r2SCAN+U gives NiCr2ZrO6 [Pc] a μ_0M_s of 0.12 T and a ferromagnetic stabilization energy relative to the lowest competing magnetic order of -43 meV per magnetic atom.
r2SCAN+U+rVV10 predicts that FeZrF7 [P-1] has a ferromagnetic stabilization energy relative to the lowest competing magnetic order of -2 meV per magnetic atom.
r2SCAN gives MoFe3Al6Si2 [P4/nmm] a heat of formation of -0.28 eV/atom.
r2SCAN predicts that the (10-1) surface of Mn2IrPtAlSi [P21/m] has a workfunction of 4.41 eV.
PBEsol predicts that Mg4Ti3VN8 [R-3m] has a cell volume per atom of 9.5 Å^3/atom.
HSE06 gives Cs2SnI4 [Cmce] a calculated Eg of 1.32 eV.
r2SCAN gives V5Os3B12 [P-6m2] a net magnetization of 0.00 μ_B/atom.
the RPA on formation and cohesion (on r2SCAN's orbitals) predicts that Ag2GaAlTe4 [I-4] has a RPA formation energy of -0.41 eV/atom and a cohesive energy in the random-phase approximation of 2.94 eV/atom.
r2SCAN+rVV10 predicts that the (310) surface of Sn3Sb4 [P-43m] (remark: may be polar) has a specific surface energy of 0.59 J/m².
r2SCAN gives Zr4Fe7Co [P-3m1] a calculated density of 7.56 g/cm³, a formation energy with respect to competing phases of 8 meV atom⁻¹, an E_coh of 5.22 eV/atom and a density of states at the Fermi level of 0.62 per eV per atom.
r2SCAN predicts that manganese silicon nitride [I-42d] has a cell volume per atom of 10.6 Å^3/atom. Experiment gives MnSiN2 (Pna21) a volume of 10.83 Å³/atom (diffraction).
r2SCAN+U gives BaFe2TiO6 [Cm] a μ_0M_s of 0.37 T and a ferromagnetic stabilization energy relative to the lowest competing magnetic order of -201 meV per magnetic atom.
r2SCAN predicts that NiAl3Ge3 [Cmcm] has a net magnetization of 0.00 μ_B/atom.
r2SCAN predicts that LiBeP [P4/nmm] has a calculated density of 1.99 g/cm³, a formation energy with respect to competing phases of -127 meV atom⁻¹ and an E_coh of 3.59 eV/atom. In the lab, it shows a density of 1.98 g/cm³ (anti-PbFCl type).
r2SCAN gives Sr4HfZrO8 [Cmmm] a net magnetization of 0.00 μ_B/atom.
r2SCAN+rVV10 gives the (11-3) face of Sr2CdO2I2 [P2_1/c] a specific surface energy of 0.53 J/m².
r2SCAN predicts that Be3Al2C3 [R-3m] has a shear modulus μ of 152 GPa and a Young's modulus of 358 GPa.
r2SCAN predicts that Ti6Fe7Zn5 [P-3m1] has a shear modulus μ of 79 GPa and a Young's modulus of 197 GPa.
r2SCAN+rVV10 gives Cu2(O2)(SeO4) [P2/c] a heat of formation of -0.58 eV/atom.
r2SCAN gives iron monoaluminide [P4/mmm] a μ_0M_s of 0.00 T, an absolute spin polarisation at the Fermi level of 0.00 % and a ferromagnetic stabilization energy relative to the lowest competing magnetic order of -180 meV per magnetic atom.
r2SCAN+U+rVV10 gives CrTiF8 [P-1] a heat of formation of -3.09 eV/atom.
HSE06 predicts that magnesium scandium sulfide [Cmc2_1] has a calculated Eg of 1.82 eV. Experimentally, MgSc2S4 (Fd-3m) has a band gap of 3.0 eV (powder, 300 K, optical).
r2SCAN gives Zr5GaBi [P2_1/m] a cell volume per atom of 22.6 Å^3/atom.
r2SCAN predicts that the (111) face of LiLa2Rh4As3 [P-4m2] has a workfunction of 3.56 eV.
r2SCAN+U predicts that vanadium sesquioxide [Pna2_1] has a net magnetization of 0.60 μ_B/atom.
r2SCAN+rVV10 predicts that La2Yb2Te5 [P-4m2] has a calculated Eg of 0.00 eV.
r2SCAN predicts that ThScPt2 [Fm-3m] has a cell volume per atom of 21.2 Å^3/atom.
r2SCAN gives Hf2TaC [P2_1/m] a heat of formation of -0.54 eV/atom.
r2SCAN+rVV10 gives GeSe2 [Pna21] a calculated direct band gap of 1.83 eV. When GeSe2 (P21/c) is measured, the band gap is 2.5 eV (crystalline).
r2SCAN predicts that TiCr2GaC2 [P63/mmc] has a largest site-resolved magnetic moment of 1.87 Bohr magnetons, a μ_0M_s of 0.00 T, an absolute spin polarisation at the Fermi level of 0.00 % and a ferromagnetic stabilization energy relative to the lowest competing magnetic order of -22 meV per magnetic atom.
r2SCAN predicts that CrRhP [P-62m] has a largest site-resolved magnetic moment of 3.16 Bohr magnetons, a μ_0M_s of 0.00 T, an absolute spin polarisation at the Fermi level of 0.00 % and a ferromagnetic stabilization energy relative to the lowest competing magnetic order of -70 meV per magnetic atom.
r2SCAN predicts that SrLaCrRuO6 [P2_1] has a cell volume per atom of 11.9 Å^3/atom.